First-principles data

PBEsol+SOC predicts that AsCLa₃ (space group Pm3̄m) (cell parameters taken from La₃CSb) has an average DOS within approximately ±0.2 eV of the Fermi level of 0.775 states/eV per atom. BEEF-vdW predicts that 2H-niobium disulfide (-1.2% isotropic strain within the (0001) plane) has a theoretical band-gap energy of 0.00 eV. Measurements on unstrained NbS2 (P63/mmc) find a band gap of 0 eV (a metal, no gap). HSE06 hybrid DFT predicts that MoAlGe (space group P3212) has a V/N of 14.8 Å3/atom. DFT (PBEsol) predicts that AgO₂Sc (space group P6₃/mmc) (+1% isotropic strain within the (0001) plane) has a V/N of 13.7 Å3/atom. r2SCAN meta-GGA predicts that Ag₃Ca₂ (space group Immm) has an electron-phonon mass enhancement parameter λ of 0.241 and an electronic MFP λ_e (T = 300 K) of 14.53 nm. HSE06 hybrid DFT predicts that Hf2SiO (space group P63/mmc) (+1.5% biaxial strain in the (0001) plane) (remark: doubtful) has an average DOS within approximately ±0.2 eV of the Fermi level of 0.269 states/eV per atom. SevenNet-0 (machine-learned potential) gives Hf2ZrNi (space group P4/mmm) a Voigt–Reuss–Hill shear modulus of 4.97 GPa, a Hill-averaged Young's modulus of 14.66 GPa, a C11 of 116.5 GPa, a C12 of 91.67 GPa, a C13 of 95.61 GPa and a C33 of 129.4 GPa. HSE06 hybrid DFT gives AlO₂V (space group R3̄m) (remark: doubtful: a missing or small moment may come from starting with too little spin, or none) a theoretical band-gap energy of 0.00 eV.